Calculated properties

* Cs2CdSn3Se8 in P212121: r2SCAN, corrected for spin-orbit coupling calculated min. direct gap 1.63 eV; vs measured: band gap = 2.16 eV (orthorhombic)
* wolframite-type FeO4W: optB88-vdW calculated min. direct gap 0.06 eV
* CuSCN in Pbca: DFT (r2SCAN) calculated min. direct gap 2.68 eV; vs measured: CuSCN (rhombohedral beta-CuSCN, R3m): smallest direct gap = 3.84 eV (film, UV-vis absorption)
* alpha-Bi2Mg3: B3LYP calculated min. direct gap 0.57 eV
* Bi3CsSe5 in Pnma, No. 62, lattice parameters and atomic positions from r2SCAN+rVV10: CAM-B3LYP calculated min. direct gap 3.88 eV
* Na6OS8Si3 in P2_1/c, No. 14: r2SCANh calculated min. direct gap 4.82 eV
* chalcopyrite AgAlS2 in I-42d, No. 122, at the r2SCAN geometry: DD-RSH-CAM with spin-orbit coupling calculated min. direct gap 3.86 eV; vs measured: band gap = 3.13 eV (chalcopyrite)
* InSb, lattice parameters and atomic positions from r2SCAN+rVV10: CAM-B3LYP calculated min. direct gap 2.31 eV; vs measured: band gap = 0.18 eV (sphalerite, at Γ)
* CaO, at the r2SCAN geometry: HISS calculated min. direct gap 6.64 eV; vs measured: smallest direct gap = 6.88 eV (NaCl type, single crystal, 2 K, direct gap at X point)
* monazite-type O4SeSr: SCAN calculated min. direct gap 4.46 eV
* 1T-PtS2 in P-3m1, on the r2SCAN+rVV10 structure: G0W0 from r2SCAN calculated min. direct gap 1.47 eV
* Ba4Ga4Se12Sn in P-42_1c, No. 114: MS2 calculated min. direct gap 1.81 eV; vs measured: band gap = 2.16 eV (tetragonal)